Calculated properties

r2SCAN run on P (space group P6₃/mmc) finished: computed VBM–CBM gap = 1.6 eV; vs experimental value: P (black phosphorus (orthorhombic, layered), Cmce): band gap 0.28 eV (12 K, FTIR reflectivity)
HSE06 run on RbGa3 (space group I-4m2) finished: computed VBM–CBM gap = 0.6 eV
HSE06 run on LaZnPO (space group P4/nmm) finished: computed VBM–CBM gap = 1.5 eV; vs experimental value: band gap 1.5 eV (approximate)
r2SCAN run on YCdTl (space group P63mc) finished: computed VBM–CBM gap = 0.0 eV
HSE06 run on TiP2S6 (space group Fdd2) finished: computed VBM–CBM gap = 2.3 eV
optB86b-vdW run on Ba₂Zn (space group I4/mmm) finished: computed VBM–CBM gap = 0.0 eV
HSE06 run on CsSn₂(AsO₄)₃ (space group R3̄c) finished: computed VBM–CBM gap = 4.2 eV
DD-r²SCANH with spin-orbit coupling run on KCdGeAs₂ (space group P1̄) finished: computed VBM–CBM gap = 1.5 eV
HSE06 run on BaZrTe3 (space group Pnma) finished: computed VBM–CBM gap = 0.3 eV
HSE06 run on Zn₂Al₂S₅ (space group P2₁) finished: computed VBM–CBM gap = 4.3 eV
r²SCAN+rVV10 run on KNa₄Cl₅ (space group R3̄m) finished: computed VBM–CBM gap = 5.9 eV
HSE06 run on alpha-NbO₂ (space group I4₁/a) finished: computed VBM–CBM gap = 1.5 eV; vs experimental value: band gap 0.88 eV